formula  space group  system  method  remark  ω_max(Γ) [cm^-1]  experiment
L12 AuPd₃  -  -  PBE  without LO-TO splitting  194  -
SnPbS₂  R3̄m  -  PBE  without LO-TO splitting  220  -
LiAu2N  P4/mmm  -  LDA  without LO-TO splitting  741  -
NiAs-type CrSb  -  at a pressure of 15 GPa  PBEsol  without LO-TO splitting  310  -
PbCu₂GeS₄  I4̄  +2.4% (001) biaxial strain, out-of-plane dimension fixed  PET-MAD-S 1.6 (machine-learned potential)  without LO-TO splitting  312  -
WTaS₄  -  atomically thin sheet  r²SCAN  without LO-TO splitting  404  -
rock-salt InN  Fm3̄m  keeping the ZrN lattice  MACE-MPA-0 (machine-learned potential)  without LO-TO splitting  282  InN (F-43m): highest zone-centre phonon = 457 cm⁻¹ (film, Raman scattering)
1T-TiSe2  P-3m1  -0.8% biaxial strain in the (0001) plane  LDA  without LO-TO splitting  320  -